Calculated properties

When undoped AgAlO2 (Pna21) is measured, the band gap is 2.95 eV (powder). Sb_{Al} in orthorhombic AgAlO2 (substitution level 1/8) was studied in mBEEF, where its calculated max. energy gap near EF equals 1.710 eV and its calculated energy of the lowest unoccupied state relative to the highest occupied state equals 1.710 eV.

As_{Sn} in Ca2Pd4SnSi3 (space group No. 115) (substitution level 1/4) was studied in HSE, where its substitution energy equals -0.03 eV.

Within r²SCAN, a film, in (001) orientation, of CsHg2GaSe4 (roughly 9 angstroms thick, using the ordered phase's crystallographic axes, outermost mercury atoms replaced by cadmium) is found to have an electron affinity of 3.66 eV.

Nb4Ru4CN3 (space group No. 107) was studied in r²SCAN, where its volume per atom equals 12.0 Å^3/atom.

Se_{Cl}⁰ in a sheet of AsSeCl (36-atom host supercell) was studied in TASK (remark: doubtful), where its E_vac − EF equals 6.05 eV.

V3Mn2ReCo3Pt3 (space group No. 2) was studied in r²SCAN (remark: doubtful), where its compression modulus equals 182 GPa.

Cs2OsO2Cl4 (100) (space group No. 139) (t_film = 3.6 Å) was studied in MACE-MPA-0 (machine-learned potential), where its surface energy per unit area equals 0.18 J/m².

Within PET-MAD-S 1.6 (machine-learned potential), chalcopyrite BeGeAs2 is found to have a Voigt–Reuss–Hill shear modulus of 51.18 GPa, an E_Hill of 123.5 GPa, a C11 of 119.0 GPa, a C12 of 45.31 GPa, a C13 of 45.19 GPa and a C33 of 120.9 GPa.

Within vdW-DF, CrRh2 (space group No. 141) (remark: doubtful: it includes the strain energy of another functional's geometry) is found to have an enthalpy of formation of -0.01 eV per atom.

Within HSE12s, MnNi2Zn (100) (space group No. 139) (t_film = 3.7 Å) (remark: doubtful: it includes the strain energy of another functional's geometry) is found to have a surface energy per unit area of 1.04 J/m².

Ba_{Mg} in cubic MgO2 (substitution level 1/16) was studied in GGA-PBEsol, where its substitution energy equals 1.48 eV.

Within GGA-PBEsol, Li_{Zn} in PdCuZnAl (space group No. 99) (substitution level 1/8) is found to have a substitution energy of -0.18 eV.

RbLaSe2 (11-20) (space group No. 166) (t_film = 13.2 Å) was studied in HSE, where its ⟨dNN⟩ equals 3.052 Å, its separation of the film's two opposite outermost atomic planes equals 11.42 Å and its shortest interatomic distance equals 2.861 Å.

Within HSE, the (110) surface of Pd3InSn2 (space group Cmcm) (12.2 Å film) is found to have a calculated energy gap of 0.00 eV.

When ZnS (8-layer polytype, P63mc) is measured, the volume is 19.71 Å³/atom (diffraction). Within DFT-LDA, ZnS (space group C222) is found to have a volume per atom of 17.1 Å^3/atom.

Cu2SbTe3 (010) (space group No. 9) (t_film = 14.7 Å) was studied in HSE, where its calculated energy gap equals 0.00 eV.